Simulation summary

compound & space group & theory & result & expt. \\
\hline
PaRu2Au & P4/mmm & DFT (r2SCAN) & ratio of absorption cross-section to particle volume for a small sphere suspended in water at wavelengths of 400 to 700 nm 9.7 μm²/μm³; ratio of absorption cross-section to particle volume for a small sphere suspended in water at wavelengths of 700 to 1350 nm 5.2 μm²/μm³ & - \\
Rh3Ga & Imm2 & DFT (r2SCAN) & ρλ along the worst axis 11.5 ×10⁻¹⁶ Ω m² & - \\
Sr5Ca3Mn5Ti3O24 & P1 & r²SCAN+U & effective mass of holes in the a direction 1.7 m_0; b-axis hole mass m$_{h}$,b 2.7 m_0; effective hole mass along the crystallographic c axis 4.7 m_0 & - \\
tetragonal CrNi$_{9}$Ga$_{2}$ & P4/mmm & DFT (r2SCAN) & absolute value of the nuclear quadrupole coupling constant of gallium 0.421 MHz; frequency of the uppermost Ga NQR line 0.210 MHz & - \\
monoclinic C$_{11}$H$_{7}$N$_{5}$ & Cc & r²SCAN+rVV10 & band-gap shift per unit pressure -90.5 meV/GPa; computed slope of E$_{g}$ versus the natural logarithm of volume 1.16 eV; computed slope of the minimum direct gap vs. ln(V/V$_{0}$) 1.00 eV; bulk modulus −V(∂P/∂V) 12.8 GPa & - \\
Cd3(C4O4)2(OH)2 & C2/m & r²SCAN+rVV10 & V/N 11.6 Å³ per atom & volume 11.71 Å³/atom (291 K, diffraction) \\
tetragonal Mn$_{2}$Ni$_{9}$Al & P4/mmm & DFT (r2SCAN) & V/N 11.1 Å³ per atom & - \\
Ba8Ca3Nb5O24 & I4/mmm & DFT (r2SCAN) & magnetic moment per atom 0.03 Bohr magnetons per atom & - \\
monoclinic RbBe$_{2}$InCl$_{6}$ & C2/c & r²SCAN+rVV10 & 4p orbital population per Rb atom (occupied states) 6.0; DOS-weighted average of E − E$_{VBM}$ over occupied Rb 4p states -9.51 eV; 5s orbital population per In atom (occupied states) 1.9; DOS-weighted average of E − E$_{VBM}$ over occupied In 5s states -1.69 eV; 5p orbital population per In atom (occupied states) 0.7; 3p orbital population per Cl atom (occupied states) 5.4 & - \\
monoclinic Y$_{3}$Pt$_{2}$Zn$_{4}$ & C2/m & DFT (r2SCAN) & Re ε$_{r}$ at 633 nm wavelength -9.9; imaginary permittivity ε″ at 633 nm 12 & - \\
monoclinic MgCrSi$_{2}$O$_{6}$ & P2$_{1}$/c & hybrid DFT (HSE06) & computed minimum vertical gap between the valence and conduction bands 3.27 eV & - \\
monoclinic C$_{7}$H$_{4}$N$_{2}$O$_{2}$S$_{2}$ & P2$_{1}$/c & r²SCAN+rVV10 shifted to the HSE06 gap & n (λ = 589 nm, E at 27° to a) 1.72; refractive index for 589 nm light polarised parallel to the b-axis 2.33; refractive index at 589 nm at 50° to the c axis 2.61 & - \\
C5H9N2O4P & P21 & hybrid DFT (HSE06) & computed E$_{g}$ 4.08 eV & - \\
LiScUS4 & Imma & DFT (r2SCAN) & formation enthalpy -1.90 eV atom⁻¹ & - \\
tetragonal Sr$_{2}$BiNiO$_{6}$ & I4/m & r²SCAN+U & m$_{e}$* 1.10 m_0 & - \\
glaserite-type K$_{3}$HoV$_{2}$O$_{8}$ & - & DFT (r2SCAN) & B$_{0}$ 50 GPa & - \\
monoclinic PdRhTe$_{4}$ & P2/m & r²SCAN+rVV10 & stiffness coefficient c$_{11}$ 69.3 GPa; stiffness coefficient c$_{12}$ 35.2 GPa; stiffness coefficient c$_{13}$ 39.6 GPa; stiffness coefficient c$_{22}$ 128 GPa; stiffness coefficient c$_{23}$ 47.9 GPa; stiffness coefficient c$_{33}$ 137 GPa & - \\
triclinic C$_{4}$H$_{3}$Cl$_{4}$O$_{4}$Rb & P$\bar{1}$ & r²SCAN+rVV10 & Pugh's ductility index (B/G) 1.98; longitudinal elastic wave velocity (v$_{l}$) 3.14 km/s; shear-wave speed c$_{s}$ 1.72 km/s; Debye sound velocity v$_{D}$ 1.92 km/s; Debye temp. 231 K; lower limit of lattice thermal conductivity 0.60 W/(m K) & - \\
tau-Ni$_{21}$Sn$_{2}$B$_{6}$ & - & DFT (r2SCAN) & density of states at the Fermi level 0.55 per eV per atom & - \\
triclinic CaCdP$_{2}$O$_{7}$ & P$\bar{1}$ & DFT (r2SCAN) & E above hull 0.0 meV/atom; atomization energy per atom 5.29 eV atom⁻¹; calculated density 4.05 g/cc & - \\
monoclinic LiSn(CO$_{3}$)(PO$_{4}$) & P2$_{1}$/m & DFT (r2SCAN) & V$_{zz}$ at the C nucleus 2.62 ×10²¹ V/m²; η$_{Q}$(C) 0.72; V$_{zz}$ at the P nucleus -0.38 ×10²¹ V/m²; η$_{Q}$(P) 0.97 & - \\
tetragonal Ag$_{2}$CuF$_{4}$ & I4/mmm & r²SCAN+U & E above hull 57 meV/atom; calculated density 6.11 g/cc & - \\
LaNiSi2 & Cmcm & DFT (r2SCAN) & unscreened Drude ħω_p 4.33 eV; smallest principal value of unscreened ħω_p 3.26 eV; lowest plasmon energy 15.38 eV; opaque-surface solar absorptance α$_{sol}$ 47 %; luminous transmittance T$_{lum}$ for a 10 nm thin film 29 %; spectral width of the indefinite-permittivity range 0.00 eV & - \\
hexagonal MgNi$_{2}$Si & P6$_{3}$/mmc & DFT (r2SCAN) & ρλ along the worst axis 10.6 ×10⁻¹⁶ Ω m² & - \\